monoclinic ordered MoSe<sub>0.5</sub>S<sub>1.5</sub> in Cm, monoclinic by PBE+D3(BJ) -> computed lowest direct bandgap 1.460 eV
1T-HfSe2 in P-3m1, sheet, 1 layer by PBE0@PBE -> computed lowest direct bandgap 3.088 eV [experiment: bulk HfSe2 (1T, P-3m1): smallest direct gap = 2.02 eV (reflectivity)]
(11-20)-oriented rhombohedral scandium orthoaluminate surface in R3c, rhombohedral, thickness t = 5.1 Å by DFT (PBE) -> computed lowest direct bandgap 3.655 eV
(11-20)-oriented rhombohedral In<sub>3</sub>Ga<sub>2</sub>P<sub>2</sub>As<sub>3</sub> surface in R3m, rhombohedral, thickness t = 6.3 Å by DFT (PBE) -> computed lowest direct bandgap 0.786 eV
(110)-oriented orthorhombic ordered Sn<sub>0.5</sub>Ge<sub>0.5</sub>Se surface in Cmc2<sub>1</sub>, orthorhombic, thickness t = 12.5 Å by SCAN -> computed lowest direct bandgap 1.257 eV
Mg2ZnO3 in Immm, (001) surface, 4.5 Å film by HSE06 hybrid DFT -> computed lowest direct bandgap 1.737 eV
γ-GaSe in R3m, sheet, 1 layer by PBE0@PBE -> computed lowest direct bandgap 3.699 eV [experiment: GaSe (R3m): band gap = 2.3 eV (film, doped, 3 layers, 77 K, Scanning tunnelling spectroscopy)]
(100)-oriented orthorhombic GeSi<sub>5</sub> surface in Imm2, orthorhombic, 5.8 Å slab, dangling bonds saturated with H by PBE0@PBE -> computed lowest direct bandgap 2.860 eV
2H-tungsten disulphide, atomically thin sheet, 1 layer thick by PBE0@PBE -> computed lowest direct bandgap 3.064 eV [experiment: bulk WS2 (P63/mmc): smallest direct gap = 1.98 eV (300 K, A exciton transition energy, exciton binding not added)]
(11-20)-oriented rhombohedral AgBiAsI surface in R3m, rhombohedral, thickness t = 10.4 Å by r2SCAN meta-GGA (remark: doubtful: the cells may differ in a second way, such as a distortion that only some of them made, so their differences needn't come from the stated change) -> computed lowest direct bandgap 1.163 eV
(010)-oriented orthorhombic caesium triiodide surface in Pnma, orthorhombic, thickness t = 10.2 Å by HSE06 hybrid DFT -> computed lowest direct bandgap 2.689 eV [experiment: bulk CsI3 (Pnma): band gap = 1.79 eV (single crystal)]
(0001)-oriented beta-germanium(IV) nitride surface, thickness t = 6.2 Å by DFT (PBE) -> computed lowest direct bandgap 1.234 eV
(010)-oriented monoclinic ordered Cd<sub>0.5</sub>Zn<sub>0.5</sub>Se surface in Cm, monoclinic, thickness t = 10.3 Å by HSE06 hybrid DFT -> computed lowest direct bandgap 2.618 eV [experiment: bulk Cd0.5Zn0.5Se (alloy, F-43m): band gap = 2.1 eV (experimental value quoted from Adachi's 2009 compilation)]
Zn2SeTe in P3m1, (11-20) surface, 6.1 Å film by HSE06@PBE -> computed lowest direct bandgap 3.075 eV [experiment: bulk ZnSe0.5Te0.5 (alloy, F-43m): band gap = 2.12 eV]
(100)-oriented wurtzite-derived zinc silicon nitride surface, thickness t = 13.1 Å by HSE06@PBE -> computed lowest direct bandgap 3.534 eV
rhombohedral ordered In<sub>0.2</sub>Al<sub>0.8</sub>Sb in R3m, rhombohedral by r2SCAN meta-GGA -> computed lowest direct bandgap 1.113 eV
(100)-oriented tetragonal ordered Zr<sub>0.5</sub>Ti<sub>0.5</sub>O<sub>2</sub> surface in I-4m2, tetragonal, thickness t = 7.7 Å by DFT (PBEsol) -> computed lowest direct bandgap 3.179 eV [experiment: bulk Zr0.5Ti0.5O2 (alloy, Pbcn): band gap = 3.65 eV (diffuse reflectance at room temperature)]
Ga2Al2P3Cl3, (100) film, about 10 Å thick (on the ordered crystal's own axes) by DFT-LDA -> computed lowest direct bandgap 1.442 eV
wurtzite cadmium(II) sulfide in P6<sub>3</sub>mc, hexagonal by r2SCAN meta-GGA -> computed lowest direct bandgap 1.633 eV [experiment: band gap = 2.42 eV (wurtzite, at Γ)]
zirconium oxide, thin film exposing the (010) face, approximately 10 Å thick, with Se on the outermost O sites by HSE06@PBE -> computed lowest direct bandgap 3.277 eV
HfZrO4 in Pmmn, (010) surface, 7.1 Å film by PBE0@PBE -> computed lowest direct bandgap 6.213 eV
(001)-oriented NaCl-type lithium bromide surface, thickness t = 13.5 Å by HSE06@PBE -> computed lowest direct bandgap 6.099 eV [experiment: bulk LiBr (Fm-3m): optical gap = 7.2 eV (lowest absorption peak)]
tetragonal SiS2 in I-42d, (110) surface, 12.0 Å film by PBE+D3(BJ) -> computed lowest direct bandgap 2.499 eV
WMoSe4 in C2/m, sheet, 1 layer by DFT-LDA -> computed lowest direct bandgap 1.586 eV [experiment: bulk WMoSe4 (alloy, P63/mmc): smallest direct gap = 1.56 eV (optical absorption at room temperature)]